In the lab, unstrained Al4C3 (R-3m) shows a highest zone-centre phonon of 864.4 cm⁻¹ (powder, Raman). With revPBE, we obtain for rhombohedral tetraaluminium tricarbide ((0001) plane strained biaxially by +4.5%) (remark: without LO-TO splitting) a highest-frequency Γ mode without LO–TO splitting of 854 cm^-1. With rigid-ion Morse (force field), we obtain for Zn4MgO5 (No. 186) (remark: without LO-TO splitting) a highest-frequency Γ mode without LO–TO splitting of 695 cm^-1. As measured, unstrained PdK2C2 (P-3m1) has a highest zone-centre phonon of 1850 cm⁻¹ (powder, Raman). Calculations on PdK2C2 (No. 164) (using the Rb2PdC2 cell parameters) with DFT-PBEsol (remark: without LO-TO splitting) yield a highest-frequency Γ mode without LO–TO splitting of 1808 cm^-1. Calculations on NiCoTiSi6 (No. 44) with SevenNet-l3i5 (machine-learned potential) (remark: without LO-TO splitting) yield a highest-frequency Γ mode without LO–TO splitting of 448 cm^-1.